First-principles data

crystal, symmetry, system, functional, remark, result, expt.
double perovskite Ba2MgTeO6, -, -, GW (G0W0 from PBEsol), -, computed widest DOS gap near the Fermi level EF 4.264 eV; computed highest occupied to lowest unoccupied eigenvalue gap 4.264 eV, -
HfPtS4, P-3m1, "neutral Pt vacancy, 24-atom cell", HSE06+D3(BJ), -, computed widest DOS gap near the Fermi level EF 1.106 eV; computed highest occupied to lowest unoccupied eigenvalue gap 1.106 eV, -
InGa2AlP4, P1, -, HSE06, -, computed widest DOS gap near the Fermi level EF 1.205 eV; computed highest occupied to lowest unoccupied eigenvalue gap 1.205 eV, -
BeZnTe2, P3m1, "neutral Zn-on-Te antisite defect (next to 1 Be and 3 Zn), supercell size: 36 atoms", r2SCAN+D4, -, computed widest DOS gap near the Fermi level EF 0.624 eV; computed highest occupied to lowest unoccupied eigenvalue gap 0.300 eV, -
GaBP2, Pmc21, "neutral B-on-Ga antisite defect, supercell size: 32 atoms", HSE06, -, computed widest DOS gap near the Fermi level EF 1.006 eV; computed highest occupied to lowest unoccupied eigenvalue gap 1.006 eV, -
RbNaS, P4/nmm, "Ag substituting for Na, 1/8 substitution", WC, -, computed widest DOS gap near the Fermi level EF 2.008 eV; computed highest occupied to lowest unoccupied eigenvalue gap 2.008 eV, -
GaAl3P3Sb, P3m1, "In substituting for Ga, 1 in 4", HISS, -, computed widest DOS gap near the Fermi level EF 0.960 eV; computed highest occupied to lowest unoccupied eigenvalue gap 0.960 eV, -
CsAuTe2Se, C2/c, -, LDA, -, computed widest DOS gap near the Fermi level EF 0.680 eV; computed highest occupied to lowest unoccupied eigenvalue gap 0.680 eV, -
Rb2NaTlF6, Fm-3m, -, GW (G0W0 from r2SCAN), -, computed widest DOS gap near the Fermi level EF 7.324 eV; computed highest occupied to lowest unoccupied eigenvalue gap 7.324 eV, -
antifluorite sodium selenide, Fm-3m, "neutral Na vacancy defect, supercell size: 24 atoms", HSE06, -, computed widest DOS gap near the Fermi level EF 2.767 eV; total spin moment per cell 1 Bohr magnetons; max. atomic spin moment ms 0.147 Bohr magnetons, -
orthorhombic barium disilicide, Pnma, "Cu substituting for Si (site 2 of 3), 1/16 substitution", HSE06, "doubtful: a missing or small moment may come from starting with too little spin, or none", computed widest DOS gap near the Fermi level EF 0.419 eV; computed highest occupied to lowest unoccupied eigenvalue gap 0.000 eV; total spin moment per cell 0.000 Bohr magnetons; max. atomic spin moment ms 0.000 Bohr magnetons, "undoped BaSi2 (orthorhombic, BaSi2 type, Pnma): band gap = 1.3 eV (300 K, indirect; one of two listed values)"
Hf2SnGeO8, Pmmm, "neutral Ge-on-Sn antisite defect, supercell size: 48 atoms", SCAN, -, computed widest DOS gap near the Fermi level EF 2.067 eV; computed highest occupied to lowest unoccupied eigenvalue gap 2.067 eV, -
InSiTe3, P-31m, "Ru substituting for In, 1 in 6", DD-PBE0, "doubtful: the step to a band edge, which was taken from another method's bands, may not hold here", computed widest DOS gap near the Fermi level EF 0.347 eV, -
ordered Sn0.25Ge0.75Te, R3m, -, HSE06, -, computed widest DOS gap near the Fermi level EF 0.312 eV; computed highest occupied to lowest unoccupied eigenvalue gap 0.312 eV, -
monoclinic gallium(III) oxide, -, "Fe substituting for Ga (6-fold site), 1/16 substitution", HSE12, -, computed widest DOS gap near the Fermi level EF 4.780 eV; computed highest occupied to lowest unoccupied eigenvalue gap 4.780 eV; total spin moment per cell 5 Bohr magnetons; max. atomic spin moment ms 4.214 Bohr magnetons, undoped Ga2O3 (C2/m): band gap = 4.9 eV (direct)
ZrTiSnS6, -, "neutral Zr-on-Sn antisite in a sheet, 36-atom cell", LDA, -, computed widest DOS gap near the Fermi level EF 0.412 eV; computed highest occupied to lowest unoccupied eigenvalue gap 0.412 eV, -
β-CuCNS, P63mc, "Na substituting for Cu, 1/8 substitution", AM05+U, -, computed widest DOS gap near the Fermi level EF 2.819 eV; computed highest occupied to lowest unoccupied eigenvalue gap 2.819 eV, undoped CuCNS (P63mc): band gap = 3.6 eV
ScSbO4, C2/c, -, DD-RSH-CAM, -, computed widest DOS gap near the Fermi level EF 5.528 eV; computed highest occupied to lowest unoccupied eigenvalue gap 5.528 eV, -
Ba3V2O8, R-3m, -, B3LYP, -, computed widest DOS gap near the Fermi level EF 5.681 eV; computed highest occupied to lowest unoccupied eigenvalue gap 5.681 eV, "band gap = 3.8 eV (powder, diffuse reflectance)"
NaLiSeO4, I-4, "N substituting for O, 25% N", PBEsol0, -, computed widest DOS gap near the Fermi level EF 3.430 eV; computed highest occupied to lowest unoccupied eigenvalue gap 3.430 eV; total spin moment per cell 1 Bohr magnetons; max. atomic spin moment ms 0.587 Bohr magnetons, -
In7GaP7Sb, Cm, -, HSE06, -, computed widest DOS gap near the Fermi level EF 0.524 eV; computed highest occupied to lowest unoccupied eigenvalue gap 0.524 eV, -
Sn2CN2O, Pccn, "Br substituting for O, 1/8 substitution", DD-r2SCANH, doubtful, computed widest DOS gap near the Fermi level EF 1.411 eV, -
MgCd5Te6, P-4m2, "As substituting for Te (site 1 of 3), 1/12 substitution", DD-r2SCANH, -, computed widest DOS gap near the Fermi level EF 1.573 eV; computed highest occupied to lowest unoccupied eigenvalue gap 0.000 eV, -
BaRhBiO6, P312, "neutral Bi interstitial, 27-atom cell", SCAN0, doubtful, computed widest DOS gap near the Fermi level EF 1.700 eV; computed highest occupied to lowest unoccupied eigenvalue gap 1.700 eV, -